Mn2Mo3O8 (P63mc); DFT (r2SCAN); volume 11.4 Å^3/atom [experiment: volume = 11.50 Å³/atom (diffraction)]